First-principles data

Q: What does AM05 give for trigonal SrZnCdF6 in #149 (biaxially strained by +2% in the (0001) plane)?
A: The cell volume per atom is 16 Å³/atom.

Q: What does r²SCAN give for Na2Li2HfO4 in C2/m?
A: The cell volume per atom is 12 Å³/atom.

Task: estimate the r²SCAN result for orthorhombic ZnHfO3 in #38.
Answer: cell volume per atom 17 Å³/atom

Q: What does PET-OMAD-S (machine-learned potential) give for Au in Fm-3m?
A: The cell volume per atom is 17 Å³/atom.
In experiments on it, the volume is 16.88 Å³/atom (293 K, diffraction).